DFT results

Calculations on GeSi5N8 (Pm) with HSE06@PBE yield a calculated maximum gap around the Fermi energy of 5.614 eV and a calculated highest occupied to lowest unoccupied eigenvalue gap of 5.614 eV.

With PBE, we obtain for the Nb3ZrC4(11-20) surface (R-3m) (6.4 Å film) an average nearest-neighbor distance of 2.129 Å, a vertical distance between the film's topmost and bottommost nuclei of 4.798 Å and a shortest nearest-neighbor distance of 2.068 Å.

With RPBE, we obtain for Na3AgC2O6 (P-6m2) (remark: doubtful: it includes the strain energy of another functional's geometry) a mixing enthalpy with respect to P63/mmc Na2CO3 and P63/mmc Ag2CO3 of -7.198 meV per atom.

With MACE-MPA-0 (machine-learned potential), we obtain for NbTaLiNaO6 (R3) an isotropic shear modulus μ (Hill approximation) of 56.48 GPa, a Hill-averaged Young's modulus of 142.2 GPa, an elastic constant C11 of 182.2 GPa, an elastic constant C12 of 49.22 GPa, an elastic constant C13 of 56.73 GPa and an elastic constant C33 of 195.1 GPa.

Calculations on Mg2SSe (P3m1) with PBE yield an atomic volume of 24.9 Å3/atom.

Calculations on Sn on the Ga site in calcite-type gallium borate (1 in 8) with r2SCAN yield a substitution energy E_sub of 3.04 eV.

Calculations on the (11-20) surface of MgInAlO4 (R3m) (6.6 Å film) with PBE+D3(BJ) yield a calculated direct gap Eg,dir of 1.850 eV.

Calculations on the rocksalt hafnium nitride(001) surface (9.1 Å film) with r2SCAN yield a vacuum work function of 2.28 eV. When HfN (Fm-3m) is measured, the work function is 3.7 eV.

With r2SCAN, we obtain for the GaAlIn3N2As3(010) surface (Cm) (3.9 Å film) an ionization potential of 5.66 eV.

Calculations on CaCdF4 (Pmmn) with PET-MAD-S 1.6 (machine-learned potential) yield an atomic volume of 13.2 Å3/atom.

Calculations on breithauptite (SbNi) (P6_3/mmc) with PBE yield a DOS within ~0.4 eV of EF of 0.521 states/eV per atom.

Calculations on zincblende gallium arsenide (F-43m) with LDA (remark: doubtful: it includes the strain energy of another functional's geometry) yield a formation energy of -0.30 eV/atom. As measured, it has a formation enthalpy of -17 kcal/mol (298 K).

Calculations on the iron diantimonide(010) surface (Pnnm) (12.9 Å film) with r2SCAN (remark: doubtful) yield a calculated energy gap of 0.00 eV. As measured, bulk FeSb2 (Pnnm) has a band gap of 0.05 eV.

Calculations on Sb substituting for Se (site 1 of 2) in LiGaSe2 (Pna21) (1 in 16) with PBEsol+D3(BJ) yield a net spin magnetic moment per cell of 1 Bohr magnetons and a maximum site-projected spin moment of 0.626 Bohr magnetons.

Calculations on vanadium aluminum carbide MAX phase with LDA yield a DOS within ~0.4 eV of EF of 0.522 states/eV per atom.

Calculations on a (110)-oriented film of lithium (about 10 Å thick, with Pb for the outermost Li) with PBE yield a vacuum work function of 4.03 eV.

With r2SCAN, we obtain for the (11-20) surface of AlNbN2 (R-3m) (7.2 Å film) a vacuum work function of 3.38 eV.

Calculations on the CuPt-ordered Ga2PAs(11-20) surface (6.0 Å film) with PBE yield a surface energy σ of 0.68 J/m^2.

Calculations on RuOCl2 (Immm) with PBE+D3(BJ) yield a cell parameter a of 3.554 Å, a unit-cell edge length b of 3.667 Å, a unit cell dimension c of 11.28 Å, a ρ of 4.246 g/cc, an average nearest-neighbor distance of 2.114 Å and a mean layer spacing of 5.641 Å. As measured, it has a = 3.52 Å (on the paper's own axes).

Calculations on the PbSi2C3(100) surface (Imm2) (8.2 Å film) with PW91 yield a vacuum work function of 4.81 eV.

Calculations on a nanosheet of MoNbS4 with r²SCAN+rVV10 yield a vacuum work function of 6.18 eV.

With LAK, we obtain for MoAsP (Cm) (remark: doubtful: it includes the strain energy of another functional's geometry) a formation energy of -0.25 eV/atom.

Calculations on SnSiGe2O8 (Immm) with PBEsol yield an atomic volume of 9.7 Å3/atom.

Calculations on GaAl3N4 (Cm) with PBE yield an atomic volume of 10.9 Å3/atom.

Calculations on the MnP-type palladium monosilicide(010) surface (8.7 Å film) with PET-OMat-S (machine-learned potential) yield a surface energy σ of 1.20 J/m^2.

With SevenNet-0 (machine-learned potential), we obtain for Pb on the In site in InCuSSe (P3m1) (1 in 9) a substitution energy E_sub of 0.47 eV.

Calculations on Bi2FeRuO6 (R3) with r2SCAN yield a DOS within ~0.4 eV of EF of 0.502 states/eV per atom, a degree of spin polarisation around EF of -9.45 % and a maximum site-projected spin moment of 3.933 Bohr magnetons.

With PBEsol, we obtain for iron palladium (R-3m) a cell parameter a of 2.670 Å and a unit cell dimension c of 12.86 Å.

Calculations on As on the Te site (site 1 of 2) in Cu4SeTe3 (P-6m2) (1 in 12) with PBE yield a DOS within ~0.4 eV of EF of 0.471 states/eV per atom.

With r²SCAN+D3(BJ), we obtain for P on the N site (next to 3 Hf and 3 Nb) in NbZr2Hf2N5 (R3m) (1 in 20) a DOS within ~0.4 eV of EF of 0.300 states/eV per atom.

With revTPSS, we obtain for Re8Ti3Zr (P3m1) (remark: doubtful: it includes the strain energy of another functional's geometry) a formation energy of -0.21 eV/atom.

Calculations on a (10-10)-oriented film of CuSn (about 11 Å thick, with Al for the outermost Sn) with PBE (remark: doubtful) yield a DOS within ~0.2 eV of EF of 0.394 states/eV per atom.